With PET-OMat-S (machine-learned potential), we obtain for galena (PbS) in No. 225 (remark: without LO-TO splitting) a top optical phonon of 42 cm-1. As measured, PbS (Fm-3m) has a highest zone-centre phonon of 65.04 cm⁻¹ (300 K, zone-centre TO phonon).
Calculations on SnSi3 in P3m1 (+1.2% uniaxial strain along [1-100]) with DFT-PBEsol (remark: without LO-TO splitting) yield a top optical phonon of 456 cm-1.